{"formula": "Zr5Ge3", "sg": "P63/mcm", "xc": "BLYP", "net spin moment [μ_B/atom]": 0.00}
{"formula": "LaNiO2", "sg": "P4/mmm, No. 123", "xc": "RPBE", "remark": "in its own antiferromagnetic order", "net spin moment [μ_B/atom]": 0.00}
{"formula": "LaVI5O16", "sg": "P21/c", "xc": "HSE06", "net spin moment [μ_B/atom]": 0.04}
{"formula": "kagome Fe3Sn2", "measured": "net moment 1.26 μB/atom (roughly, at 5 K, by magnetometry, on a single crystal)", "xc": "r²SCAN+D4", "net spin moment [μ_B/atom]": 1.45}
{"formula": "body-centered cubic Nb", "xc": "optB88-vdW", "net spin moment [μ_B/atom]": 0.00}
{"formula": "A15 Nb3Au", "xc": "vdW-DF-cx", "net spin moment [μ_B/atom]": 0.00}
{"formula": "Y2C electride", "sg": "R-3m", "xc": "HSEsol", "net spin moment [μ_B/atom]": 0.12}
{"formula": "inverse spinel Fe3O4", "measured": "saturation moment per atom 0.57 μB (inverse spinel, 0 K, rounded value)", "xc": "HSE06+D3", "remark": "D3 may have made this false", "net spin moment [μ_B/atom]": 0.57}
{"formula": "GdSi", "sg": "Pnma", "measured": "saturation moment per atom 3.65 μB (single crystal, in a saturating field, 4.2 K, pulsed-field magnetization up to 40 T)", "xc": "PBE0", "remark": "in its own antiferromagnetic order", "net spin moment [μ_B/atom]": 0.00}
{"formula": "Bi3FeMo2O12", "sg": "C2/c", "xc": "r²SCANh", "remark": "in its own antiferromagnetic order", "net spin moment [μ_B/atom]": 0.00}
{"formula": "Nb3Br8", "sg": "R-3m, No. 166", "xc": "HSE06+D3", "remark": "in its own antiferromagnetic order", "net spin moment [μ_B/atom]": 0.00}
{"formula": "H-phase Ti2AlC", "xc": "HSE06", "net spin moment [μ_B/atom]": 0.00}
{"formula": "chalcopyrite MnGeAs2", "xc": "SCAN", "remark": "in its own antiferromagnetic order", "net spin moment [μ_B/atom]": 0.00}
{"formula": "ilmenite-type MnTiO3", "xc": "rev-vdW-DF2", "remark": "in its own antiferromagnetic order", "net spin moment [μ_B/atom]": 0.00}
{"formula": "ZrAu2", "sg": "I4/mmm", "xc": "optB86b-vdW", "net spin moment [μ_B/atom]": 0.00}
{"formula": "kagome CsTi3Bi5", "xc": "MS2", "net spin moment [μ_B/atom]": 0.00}